DFT results

DFT-LDA run on AlGaN2 (P3m1), neutral vacancy on the gallium sublattice, supercell of 36 atoms (remark: doubtful: the moment doesn't fit the electron count, so bands are partly filled on this k-mesh) finished: computed widest band gap in the vicinity of the Fermi level = 2.834 eV, computed energy of the lowest unoccupied state relative to the highest occupied state = 0.000 eV
PBE0@PBE run on AlGaInP3 (P3m1) finished: computed widest band gap in the vicinity of the Fermi level = 2.252 eV, computed energy of the lowest unoccupied state relative to the highest occupied state = 2.252 eV
HSE06@PBE run on BiSbTe3, freestanding sheet finished: computed widest band gap in the vicinity of the Fermi level = 1.191 eV, computed energy of the lowest unoccupied state relative to the highest occupied state = 1.191 eV
HSE06@PBE run on willemite-II silicon nitride (I-43d) finished: computed widest band gap in the vicinity of the Fermi level = 5.488 eV, computed energy of the lowest unoccupied state relative to the highest occupied state = 5.488 eV [lab value: Si3N4 (amorphous): band gap = 5.0 eV (approximate value)]
GGA-PBE run on Cd5Mg3Se2Te6 (Cm), antimony replacing tellurium (site 6 of 6), 1 in every 18 substituted (remark: doubtful) finished: computed widest band gap in the vicinity of the Fermi level = 0.510 eV
B3LYP run on AlP (aluminium phosphide) (I-4m2), biaxially strained by -0.8% in the (001) plane finished: computed widest band gap in the vicinity of the Fermi level = 2.947 eV, computed energy of the lowest unoccupied state relative to the highest occupied state = 2.947 eV [lab value: unstrained AlP (phase not stated): band gap = 2.5 eV (at 0 or 4 K)]
PW91 run on MnO (manganese monoxide) (R-3m), nitrogen replacing oxygen, 1 in every 14 substituted finished: computed widest band gap in the vicinity of the Fermi level = 0.784 eV, computed energy of the lowest unoccupied state relative to the highest occupied state = 0.000 eV [lab value: undoped MnO (Fm-3m): band gap = 3.6 eV]
HSE run on TiO2-II (Pbcn), neutral Ti vacancy, 24-atom cell finished: computed widest band gap in the vicinity of the Fermi level = 1.311 eV, computed energy of the lowest unoccupied state relative to the highest occupied state = 0.863 eV, total magnetization of the cell = 4 μB, maximum site-projected spin moment = 0.739 μB [lab value: TiO2 (Pbcn): band gap = 3.18 eV (powder, nanostructure, valence-loss EELS and UV-VIS diffuse reflectance)]
PBE+D3(BJ) run on GeP (germanium phosphide) (C2/m), aluminum replacing germanium (site 3 of 3), 1 in every 18 substituted finished: computed widest band gap in the vicinity of the Fermi level = 0.242 eV, computed energy of the lowest unoccupied state relative to the highest occupied state = 0.000 eV [lab value: undoped GeP (C2/m): band gap = 0.9 eV]
GGA-PBEsol run on α-gallia, neutral vacancy on the oxygen sublattice, supercell of 40 atoms (remark: doubtful: the cell, or its vacuum, may be too small for this result) finished: computed widest band gap in the vicinity of the Fermi level = 2.106 eV, computed energy of the lowest unoccupied state relative to the highest occupied state = 2.106 eV [lab value: undoped Ga2O3 (α, corundum, R-3c): band gap = 5.1 eV]
HSE run on O5SbTa (Pm) finished: computed widest band gap in the vicinity of the Fermi level = 3.024 eV, computed energy of the lowest unoccupied state relative to the highest occupied state = 3.024 eV
HSE06@PBE run on ORbSY (Pmm2), tellurium replacing sulfur, 1 in every 8 substituted finished: computed widest band gap in the vicinity of the Fermi level = 1.975 eV, computed energy of the lowest unoccupied state relative to the highest occupied state = 1.975 eV
GGA-PBE run on AgBe4Li3P4 (I4mm), neutral vacancy on the phosphorus sublattice (site 1 of 3), supercell of 24 atoms finished: computed widest band gap in the vicinity of the Fermi level = 0.397 eV, computed energy of the lowest unoccupied state relative to the highest occupied state = 0.000 eV
GGA-PBE run on BiSb2ScTe6, neutral vacancy on the tellurium sublattice (site 3 of 6) in a sheet, supercell of 20 atoms finished: computed widest band gap in the vicinity of the Fermi level = 0.313 eV, computed energy of the lowest unoccupied state relative to the highest occupied state = 0.313 eV
r²SCAN run on KLiNb2O6 (C2), Ti substituting for Nb (site 1 of 2), 1 in 6 finished: computed widest band gap in the vicinity of the Fermi level = 2.268 eV, computed energy of the lowest unoccupied state relative to the highest occupied state = 1.661 eV
HSE run on NiO2 (nickel dioxide), freestanding sheet, biaxial strain ε∥ = -1.5% finished: computed widest band gap in the vicinity of the Fermi level = 3.231 eV, computed energy of the lowest unoccupied state relative to the highest occupied state = 3.231 eV
HSE06@PBE run on wurtzite cadmium telluride finished: computed widest band gap in the vicinity of the Fermi level = 1.354 eV, computed energy of the lowest unoccupied state relative to the highest occupied state = 1.354 eV [lab value: CdTe (P63mc): band gap = 1.47 eV (film, UV-Vis absorption)]
HSEsol run on WMoS2Se2 (P-6m2) (remark: doubtful: the step to a band edge, which was taken from another method's bands, may not hold here) finished: computed widest band gap in the vicinity of the Fermi level = 1.009 eV, computed energy of the lowest unoccupied state relative to the highest occupied state = 1.009 eV [lab value: WMoS2Se2 (alloy, P63/mmc): optical gap = 1.74 eV (nanostructure, UV-Vis absorbance)]
HSEsol run on Cs4F2ICl (P4/m) finished: computed widest band gap in the vicinity of the Fermi level = 4.208 eV, computed energy of the lowest unoccupied state relative to the highest occupied state = 4.208 eV
r²SCAN run on LaYGeO5 (Pc) finished: computed widest band gap in the vicinity of the Fermi level = 4.654 eV, computed energy of the lowest unoccupied state relative to the highest occupied state = 4.654 eV
rev-vdW-DF2 run on CsTlSnF6 (P3m1) finished: computed widest band gap in the vicinity of the Fermi level = 4.895 eV, computed energy of the lowest unoccupied state relative to the highest occupied state = 4.895 eV
GGA-PBEsol run on Ge7Si5 (R3) finished: computed widest band gap in the vicinity of the Fermi level = 0.227 eV, computed energy of the lowest unoccupied state relative to the highest occupied state = 0.227 eV
r²SCAN run on HgMgS2 (R3m), nitrogen replacing sulfur (next to 1 Hg and 3 Mg), 7.14% nitrogen-substituted, +1.5% equibiaxial strain in (0001) ∥ cubic {111} finished: computed widest band gap in the vicinity of the Fermi level = 1.122 eV, computed energy of the lowest unoccupied state relative to the highest occupied state = 0.000 eV
HSEsol run on MoS4W (P-6m2), arsenic replacing sulfur (next to 3 W), 6.25% As doping, -3% biaxial strain in the (0001) plane finished: computed widest band gap in the vicinity of the Fermi level = 1.068 eV, computed energy of the lowest unoccupied state relative to the highest occupied state = 0.000 eV [lab value: undoped MoS4W (alloy, P63/mmc): band gap = 1.4 eV (photoluminescence at ambient conditions)]